diamond (C) was studied in r²SCAN, where its K_0 equals 456 GPa. As measured, it has a bulk modulus of 440 GPa (diamond).
AuIn2 (space group Fm-3m) was studied in GGA-PBE, where its K_0 equals 53 GPa.
CrZnSe2 (space group P3m1) was studied in PET-OMat-S (machine-learned potential), where its K_0 equals 54 GPa.
Fe₄Co₅Pt (space group Cmmm, No. 65) was studied in EAM (force field), where its K_0 equals 197 GPa.
Within MEAM (force field), MgAl (space group R3̄m, No. 166) is found to have a K_0 of 50 GPa.
Within GGA-PBE, In₂Te₅ (space group I4/m, No. 87) is found to have a K_0 of 12 GPa.
rock-salt VC (space group Fm-3m) was studied in GGA-PBE, where its K_0 equals 304 GPa.
Within PET-OMAD-S (machine-learned potential), Li₄AgCl₅ (space group R3̄m, No. 166) is found to have a K_0 of 36 GPa.
Within MACE-MPA-0 (machine-learned potential), SrNbSbS₆ (space group P312, No. 149) is found to have a K_0 of 41 GPa.
Within GGA-PBEsol, L12 VRh₃ is found to have a K_0 of 288 GPa.
Within revTPSS, CaTiO₃ (space group Pm3̄m, No. 221) (at the lattice parameters of SrTiO₃) is found to have a K_0 of 155 GPa. When CaTiO3 (perovskite, Pnma) is measured, the bulk modulus is 177 GPa (isotropic aggregate).
Within GGA-PBEsol, ScCd3C (space group Pm-3m) (on the lattice of ScAg3C) is found to have a K_0 of 172 GPa.
wurtzite CdSe was studied in MACE-MPA-0 (machine-learned potential), where its K_0 equals 39 GPa. In the lab, CdSe (P63mc) shows a bulk modulus of 53 GPa.
Within PBEsol+U, ScNiBi (space group F4̄3m, No. 216) (at the lattice parameters of ScNiSb) is found to have a K_0 of 135 GPa.
ScN (space group P63mc) (on the lattice of InN) was studied in GGA-PBE, where its K_0 equals 89 GPa. Measurements on ScN (Fm-3m) find a bulk modulus of 221 GPa (powder, synchrotron XRD in a diamond anvil cell to 53.9 GPa).
Within PET-OMat-S (machine-learned potential), LiAlSe₂ (space group R3m, No. 160) is found to have a K_0 of 32 GPa.
TaNb₂C₃ (space group Cm, No. 8) was studied in SevenNet-0 (machine-learned potential), where its K_0 equals 305 GPa.
Within SevenNet-0 (machine-learned potential), HfTiN₂ (space group P6̄m2, No. 187) is found to have a K_0 of 279 GPa.
Within GGA-PBE, InGaAsSb (space group R3m, No. 160) is found to have a K_0 of 46 GPa.
Within MACE-MPA-0 (machine-learned potential), ScGa₂AlO₆ (space group Cm, No. 8) is found to have a K_0 of 153 GPa.
Within GGA-PBE, BAlAs₂ (space group P4̄m2, No. 115) is found to have a K_0 of 89 GPa.
Within GGA-PBE, CaCdZn6S8 (space group P-42m) is found to have a K_0 of 62 GPa.
Within PET-OMAD-S (machine-learned potential), Ge (space group Ia3̄, No. 206) is found to have a K_0 of 60 GPa. When Ge (Fd-3m) is measured, the bulk modulus is 76 GPa (isotropic aggregate from single-crystal data).
CdS2 (space group Pa-3) (on the lattice of ZnS2) was studied in GGA-PBE, where its K_0 equals 138 GPa.
TiFe₂Pd (space group P4mm, No. 99) was studied in EAM (force field) (remark: doubtful: it relaxed to a cell whose proportions differ from the given one's by over 8%), where its K_0 equals 144 GPa.
rock-salt VN (at the lattice parameters of TiN) was studied in PET-OMat-S (machine-learned potential), where its K_0 equals 199 GPa. Measurements on VN (Fm-3m) find a bulk modulus of 267.7 GPa (film, from elastic constants measured by line-focus acoustic microscopy).
Within rVV10, In2TeSe (space group R3m) is found to have a K_0 of 26 GPa.
Within GGA-PBE, gamma-Ge₃N₄ (space group Fd3̄m, No. 227) is found to have a K_0 of 199 GPa. In the lab, it shows a bulk modulus of 295 GPa (γ, spinel, equation of state).
ZrTaN2 (space group P-3m1) was studied in PET-OMat-S (machine-learned potential), where its K_0 equals 260 GPa.
Within PET-OMat-S (machine-learned potential), MnFePd₃Ni₃ (space group Pmm2, No. 25) is found to have a K_0 of 151 GPa.
Within MACE-MPA-0 (machine-learned potential), Ba₃Y₂O₆ (space group I4/mmm, No. 139) is found to have a K_0 of 82 GPa.
Within MACE-MPA-0 (machine-learned potential), CoCuSn₈ (space group C222, No. 21) is found to have a K_0 of 56 GPa.